Simulation summary

1. Ge3Si2C in P3m1, Ga at the Si position (next to 4 Ge), 1 of 8 replaced: DFT (PBEsol) lattice constant a 3.700 Å, lattice constant c 9.250 Å, mean distance from the doped site to its 4 nearest neighbours 2.375 Å, change in volume per atom 0.239 %
2. MoHfCN in P3m1, Sn at the Hf position, 1 of 9 replaced: r2SCAN meta-GGA lattice constant a 2.992 Å, lattice constant c 5.804 Å, mean distance from the doped site to its 6 nearest neighbours 2.445 Å, change in volume per atom 0.846 %
3. ordered W0.5Mo0.5O3 in P4mm, Nb at the W position, 1 of 4 replaced: DFT-LDA lattice constant a 5.293 Å, lattice constant c 3.917 Å, mean distance from the doped site to its 6 nearest neighbours 1.965 Å, change in volume per atom 1.011 %
4. Mn2BaP2 in I4/mmm: DFT (PBE) lattice constant a 3.800 Å, lattice constant c 12.84 Å, density 5.539 g/cm³, mean distance to the nearest neighbour 2.486 Å, shortest distance between two atoms 2.276 Å; vs experiment: a = 4.038, c = 13.065 Å (ThCr2Si2-type tetragonal, 300 K, powder XRD)
5. SnWS4 in Imma: DFT (PBEsol) lattice constant a 6.650 Å, lattice constant b 7.557 Å, lattice constant c 10.66 Å, density 5.342 g/cm³, mean distance to the nearest neighbour 2.425 Å, mean distance from Sn to its 6 nearest neighbours 2.630 Å
6. BiSb3Se3Te3 in Pm: PBE+D3(BJ) lattice constant a 7.232 Å, lattice constant b 4.173 Å, lattice constant c 9.986 Å, density 6.772 g/cm³, mean distance to the nearest neighbour 2.921 Å, β of the conventional cell 103.8 °
7. HfZr4O10 in I4/mmm: DFT (PBEsol) lattice constant a 3.576 Å, lattice constant c 25.29 Å
8. aluminum orthotantalate (AlTaO4) in Pbcn: r2SCAN meta-GGA lattice constant a 4.473 Å, lattice constant b 11.29 Å, lattice constant c 4.759 Å; vs experiment: a = 4.473, b = 11.308, c = 4.775 Å (diffraction, on the paper's own axes)